Compound, Symmetry, System, Theory, Remark, Result, experiment
orthorhombic CoFeNiPt, #47, "(001) biaxial strain, ε = +2%", EAM (force field), -, strain energy E_s 2.908 meV atom⁻¹; average in-plane stress (tensile positive) 1.760 GPa, -
trigonal Al₃In₃N₄P₂, #156, -, r2SCAN+D3(BJ), -, calculated bandgap 0.0 eV, -
IrZr, Pm-3m, -, PBEsol, -, volume per atom 17 Å³ per atom, volume = 18.26 Å³/atom (diffraction)
Ge2Ga2Te5, P-3m1, -, LDA, -, formation energy from the elements -0.1 eV/atom, -
monoclinic HfMoO₅, #6, -, LDA, doubtful, average electron effective mass 0.77 m_0, -
orthorhombic GeLi₄OS₃, #36, -, SevenNet-l3i5 (machine-learned potential), -, formation energy from the elements -1.2 eV/atom, -
cubic niobium metal, #229, -, PBEsol, -, compression modulus 188 GPa, bulk modulus = 170.3 GPa (bcc)
molybdenum diselenide, -, two-dimensional crystal, revPBE, -, calculated minimum vertical band gap 1.362 eV, -